Computed values

Calculations on Bi8S3 (R-3m) with DFT-HSE06 yield a calculated energy band gap of 0.00 eV.
Calculations on HoPtGe (Pnma) with DFT-r2SCAN (remark: 4f levels left out) yield a calculated energy band gap of 0.00 eV.
Calculations on SrThN2 (#166) with r2SCANh yield a calculated energy band gap of 1.84 eV.
With DFT-r2SCAN, we obtain for pyrochlore Er2Pt2O7 (remark: 4f levels left out) a calculated energy band gap of 1.91 eV.
With DFT-HSE06, we obtain for MgZr2O5 (#63) a calculated energy band gap of 6.04 eV.
Calculations on SrSi2O5 (#64) with DFT-HSE06 yield a calculated energy band gap of 6.23 eV.
Calculations on SnAsN3 (#4) with DFT-HSE06 yield a calculated energy band gap of 2.87 eV.
Calculations on Ca5CdO6 (#12) with DD-r2SCANH with spin-orbit coupling yield a calculated energy band gap of 6.02 eV.
Calculations on Mg2Sn2AsP3 (#5) with DFT-HSE06 yield a calculated energy band gap of 1.92 eV.
With DFT-HSE06, we obtain for DyICl2 (C2/m) (remark: 4f levels left out) a calculated energy band gap of 4.40 eV.
Calculations on HoAsO4 (I41/a) with r2SCAN+rVV10 (remark: 4f levels left out) yield a calculated energy band gap of 4.84 eV.
Calculations on Hf(CN2)2 (#60) (start: HSE06) with G0W0 from HSE06 with spin-orbit coupling yield a calculated energy band gap of 5.01 eV.
With DD-RSH-CAM with spin-orbit coupling, we obtain for LiGaS2 (Pna21) a calculated energy band gap of 5.11 eV. In experiments on it, the band gap is 3.93 eV (300 K, optical absorption).
Calculations on MgCd2Te3 (Cc) with DFT-HSE06 yield a calculated energy band gap of 2.13 eV.
Calculations on LiY2TlO (P4/mmm) with DFT-HSE06 yield a calculated energy band gap of 0.00 eV.
Calculations on Ba3MgTa2O9 (#164) (start: r²SCAN) with GW (G0W0 from r2SCAN) yield a calculated energy band gap of 5.42 eV.
With r2SCANh, we obtain for LaGaTe2 (#166) a calculated energy band gap of 1.12 eV.
Calculations on CuInGeS4 (#82) with HSE06 with spin-orbit coupling yield a calculated energy band gap of 2.43 eV.
Calculations on ordered Ge0.125Si0.875 (#166) with G0W0 with spin-orbit coupling yield a calculated energy band gap of 1.23 eV.
With an optimally tuned hybrid, we obtain for CaMg3(CO3)4 (#155) a calculated energy band gap of 9.29 eV.
With DD-RSH-CAM with spin-orbit coupling, we obtain for AgAlTeS (#9) a calculated energy band gap of 2.81 eV.
Calculations on Cd6SnO8 (#225) with DFT-HSE06 yield a calculated energy band gap of 1.44 eV.
Calculations on HgGa4Sb4Te (R3m) with DFT-HSE06 yield a calculated energy band gap of 0.56 eV.
Calculations on Ag2CdSnTe3S (#8) with DFT-HSE06 yield a calculated energy band gap of 0.67 eV.
With DFT-r2SCAN, we obtain for MgAl10O16 (R3m) a calculated energy band gap of 5.56 eV.
With DFT-r2SCAN, we obtain for cubic CaAuBi a calculated energy band gap of 0.00 eV.
With r2SCANh, we obtain for defect chalcopyrite ZnGa2Te4 a calculated energy band gap of 2.00 eV. Experimentally, it has a band gap of 1.35 eV (defect chalcopyrite, 298 K).
Calculations on FeAl3 (P42/mnm) with DFT-HSE06 yield a calculated energy band gap of 0.66 eV.
With TASK, we obtain for half-Heusler NbCoGe a calculated energy band gap of 1.46 eV.
Calculations on FeSi-type RuGe with evGW0 yield a calculated energy band gap of 0.32 eV. As measured, it has a band gap of 0.15 eV (B20 cubic, ceramic, electrical resistivity).
With DFT-r2SCAN, we obtain for Ti3NiAl2N (#227) a calculated energy band gap of 0.00 eV.
Calculations on ordered AlSb0.75As0.25 (#121) with G0W0 with spin-orbit coupling yield a calculated energy band gap of 1.70 eV.